DFT results

When Cd3 Mg1 Se6 Zn2 (P3m1, #156) is calculated with PBEsol+D3 (remark: doubtful: it includes the strain energy of another functional's geometry), the E_f is -0.7 eV per atom.

We ran HSE06 hybrid DFT on Pb3 Se4 Sr1 (Cmmm, #65) (lattice parameters set to SrPb3S4 values) and found that its calculated VBM–CBM gap is 0.8 eV.

We ran HSE06 hybrid DFT on Ag1 Br6 Ca2 Li1 (R3, #146) (uniaxially strained by +3% along [1-100]) and found that its unit-cell edge length a is 7.328 Å, its unit-cell parameter c is 19.52 Å, its density ρ is 3.783 g cm⁻³, its average nearest-neighbor distance is 2.787 Å, its minimum distance from Br to its nearest neighbors is 2.681 Å and its longest Br bond length in the first coordination shell is 3.127 Å.

When ordered Ba0.8Sr0.2O (I4/m, #87) is calculated with SOGGA, the calculated minimum direct energy gap is 2.025 eV.

When C1 N1 Si2 Zr4 (P-3m1, #164) is calculated with DFT (PBEsol), the minimum optical phonon frequency ω_min at the Γ point (imaginary modes negative) is 86.97 cm^-1, the 300 K lattice-scattering resistivity in the basal plane is 21.85 uOhm cm, the phonon resistivity ρph parallel to c at T = 300 K is 35.68 uOhm cm, the electron-phonon coupling constant λ is 0.559 and the electron MFP at 300 K is 5.562 nm.

When Ag1 Au1 F6 (P312, #149) is calculated with HSE06 hybrid DFT, the calculated VBM–CBM gap is 1.5 eV.

We ran r2SCAN meta-GGA on Mg2 Mo1 O8 Sc2 W1 (C2/m, #12) (pressure: 15 GPa) (remark: not the ground state) and found that its magnetic moment per atom is 0.0 μB per atom.

When Li5 P1 S1 (P4/mmm, #123) is calculated with vdW-DF-cx, the electron effective mass m* is 0.51 m0.

When Ga1 Li1 Se2 (I-42d, #122) is calculated with HISS, the calculated VBM–CBM gap is 3.6 eV. Experimentally, Ga1 Li1 Se2 (I-42d) has a band gap of 3.4 eV (powder, optical band gap).

We ran r2SCAN meta-GGA on Al1 As1 Ga3 P1 Sb2 (Pm, #6) and found that its electron effective mass m* is 0.17 m0.

When C5 P4 (R3c, #161) (pressure: 0.5 GPa) is calculated with rVV10, the average volume per atom is 20 Å³/atom.

We ran MACE-MPA-0 (machine-learned potential) on AlSb (P63/mmc) (+1% biaxial strain in the (0001) plane) and found that its average volume per atom is 24 Å³/atom. Experimentally, unstrained AlSb (F-43m) has a volume of 28.86 Å³/atom (diffraction).

We ran DFT (PBEsol) on CoNi3V2Si6 (Fmm2) and found that its average volume per atom is 13 Å³/atom.

We ran DFT (PBEsol) on Ta4V2N3 (C2/m) and found that its K0 is 293 GPa.

When Ag2 Al2 S1 Se2 Te1 (C2, #5) (-0.5% isotropic strain within the (001) plane) is calculated with HSE06 hybrid DFT, the calculated VBM–CBM gap is 2.3 eV.

We ran DFT-LDA on Ag3 La1 Lu1 Sc1 (I4/mmm, #139) and found that its calculated VBM–CBM gap is 0.0 eV.

When ordered Pb2Si0.5Ge2.5 (Cm, #8) is calculated with r2SCAN meta-GGA (remark: without LO-TO splitting), the ω_max(Γ) is 351 cm^-1.

When MgPt2Al (P4/mmm) (on the lattice of MgAu2Al) is calculated with PET-OMAD-S (machine-learned potential) (remark: without LO-TO splitting), the ω_max(Γ) is 254 cm^-1.

When Pd1 Se2 Te3 (P2/m, #10) is calculated with DFT (PBEsol), the polycrystalline transverse sound velocity is 1.707 km/s and the Debye temperature from elastic constants is 192.3 K.

We ran r2SCAN+D3(BJ) on Po1 Se4 Te1 (C2, #5) and found that its E_f is 0.0 eV per atom.

We ran r2SCAN meta-GGA on stannite Cu2CdSnSe4 (I-42m) (+4.5% uniaxial strain along [001]) (remark: without LO-TO splitting) and found that its ω_max(Γ) is 225 cm^-1.

We ran DFT (PBEsol) on ordered InP0.2As0.8 (Imm2, #44) and found that its E_f is -0.2 eV per atom.

When Mg5 Sb4 Sr1 (P-3m1, #164) is calculated with DFT (PBEsol) (remark: without LO-TO splitting), the ω_max(Γ) is 249 cm^-1.

When Pb7SnSe8 (Fm-3m) is calculated with PET-OMat-S (machine-learned potential), the average volume per atom is 30 Å³/atom.